Calculated properties

InBN$_{2}$ [P3m1], lattice parameters set to GaBN$_{2}$ values
functional: AM05
electron effective mass m*: 0.37 m_0

cubic BaFeO$_{3}$ [Pm$\bar{3}$m], -0.5% (001) biaxial strain
functional: DFT-PBEsol
net spin moment: 0.70 μ_B/atom
experimental value: unstrained BaFeO3 (cubic perovskite, Pm-3m): saturation moment per atom 0.7 μB (powder, in a saturating field, magnetisation)

Ba3HfTi2O9 [Cmmm]
functional: DFT-PBE
cell volume per atom: 13.7 Å3/atom

Sn$_{2}$Ge$_{3}$ [Cm], +2.25% (001) biaxial strain
functional: r2SCAN+rVV10
theoretical band-gap energy: 0.00 eV

β-Ge$_{3}$N$_{4}$ [P6$_{3}$/m], uniaxial [1$\bar{1}$00] strain of +3.6%
functional: DFT-PBEsol
c-axis lattice parameter: 3.071 Å
D$_{calc}$: 5.186 g/cm^3
nearest-neighbor distance averaged over all atoms: 1.842 Å
minimum first-shell distance around Ge: 1.838 Å
maximum first-shell bond length around germanium: 1.872 Å
average transverse strain: -1.051 %
experimental value: unstrained Ge3N4 (P63/m): a = 8.038, c = 3.074 Å (powder); unstrained Ge3N4 (hexagonal): density 5.25 g/cm³ (powder, 298 K)

Sb$_{3}$Se$_{2}$S [P$\bar{3}$m1]
functional: DFT (LDA)
cell volume per atom: 24.4 Å3/atom

Sc$_{3}$YB$_{2}$N$_{6}$ [Cm]
functional: DFT-PBEsol
reciprocal of the direction-averaged inverse hole effective mass: 1.499 m_0

FePt [R$\bar{3}$m], FM spin arrangement
functional: DFT-r2SCAN
theoretical band-gap energy: 0.00 eV
experimental value: FePt (P4/mmm): band gap 0 eV (metallic, no gap)

AlGaMgO4 [R3m], at 6 GPa
functional: DFT-r2SCAN
cell volume per atom: 10.0 Å3/atom

In$_{4}$Te$_{5}$O [Cm]
functional: SevenNet-l3i5+D3(BJ) (machine-learned potential)
remark: without LO-TO splitting
highest optical phonon frequency at Γ: 560 cm-1

zinc-blende GeC [F-43m], -1.5% biaxial strain in the (110) plane
functional: WC
reciprocal of the direction-averaged inverse hole effective mass: 0.346 m_0
strain-induced change in total energy: 7.298 meV/atom
mean biaxial stress (tension positive): -6.681 GPa

NaAgB$_{2}$H$_{8}$ [P3m1]
functional: DFT-PBEsol
cell volume per atom: 11.0 Å3/atom

CoNi3Si8 [Pmmm], at 10 GPa
functional: PET-OMat-S (machine-learned potential)
cell volume per atom: 12.4 Å3/atom

Na$_{2}$Si$_{2}$O$_{5}$ [Ccc2]
functional: DFT-r2SCAN
remark: doubtful
reciprocal of the direction-averaged inverse hole effective mass: 4.024 m_0

CdZnSn$_{2}$O$_{6}$ [R3], R3-ordered, unlike-pair fraction 23%
functional: DFT-PBEsol
remark: doubtful: it includes the strain energy of another functional's geometry
ΔE relative to the R3 ordered structure (46% unlike pairs): 65.52 meV/atom

Sr2TiNbO6 [P4/mmm], at 2 GPa
functional: DFT-PBE
density of electronic states g(E) within roughly 0.2 eV on either side of the Fermi level: 0.199 states/eV per atom